DFT results

| compound | space group | system | theory | remark | result | experiment |
|---|---|---|---|---|---|---|
| ZrSeTe | - | sheet, uniaxial strain of -2% in the sheet plane, transverse to the shortest primitive vector | WC | - | density of states within about 0.2 eV of the Fermi level 0.297 states/eV per atom | - |
| Mg2Zn3S3Se2 | R3m | - | DFT (r2SCAN) | - | calculated band gap 2.5 eV | - |
| MnTe | P6₃/mmc | biaxial ε_∥ = +3.6%, (0001) plane | DFT (LDA) | - | magnetic moment 0.0 μB per atom | - |
| Sr2NF | R-3m | - | PBE+D2 | doubtful | hole mass (harmonic mean over directions) 2.823 m_e | - |
| HfZrS₂Se₂ | C2 | C2 chemical order, 50% hetero-pairs | HSE06@PBE | - | calculated band gap 2.8 eV | - |
| TaMoSe2Te2 | P-6m2 | -2.4% uniaxial strain along [1-100] | rev-vdW-DF2 | - | mean transverse strain 0.625 % | - |
| Ba₂ZrTiO₆ | P4/mmm | - | RPBE | - | calculated smallest direct gap 2.359 eV | - |
| MgZn₂O₃ | P3m1 | - | HSE06@PBE | - | calculated smallest direct gap 2.998 eV | MgZn2O3 (alloy, P63mc): band gap = 3.99 eV (film, optical transmission) |
| RuCoNi₂Si₈ | P2/m | 7.5 GPa | DFT (PBE) | - | density of states within about 0.4 eV of the Fermi level 0.267 states/eV per atom | - |
| cubic Ag₂O | - | biaxial ε_∥ = +1.6%, (001) plane | DFT (PBEsol) | without LO-TO splitting | highest zone-center phonon 571 cm⁻¹ | unstrained Ag2O (Pn-3m): highest zone-centre phonon = 540 cm⁻¹ (powder, 300 K, far-infrared absorption) |
| Mg₃ZnSe₄ | R-3m | - | PET-OMat-S (machine-learned potential) | - | volume 21 Å³ per atom | - |
| CaGa₂ | P6₃/mmc | 2 GPa | DFT (PBE) | - | density of states within about 0.2 eV of the Fermi level 0.131 states/eV per atom | - |
| c-HfO₂ | - | - | DFT (PBEsol) | - | volume 11 Å³ per atom | volume = 11.15 Å³/atom (diffraction) |
| Mn₂STe | R-3m | - | DFT (PBE) | not the ground state | density 5.802 g/cm³; mean distance to the nearest neighbour 2.611 Å; lattice constant a 3.759 Å; lattice constant c 18.91 Å; mean distance from the Mn site to its 6 nearest neighbours 2.691 Å | - |
| HgCdSe₂ | P3m1 | cell parameters taken from HgZnSe₂ | PBE0 | - | calculated band gap 1.5 eV | - |
| PtSb₂ | P-3m1 | - | DFT (PBEsol) | - | volume 23 Å³ per atom | PtSb2 (Pa-3): volume = 22.28 Å³/atom (diffraction) |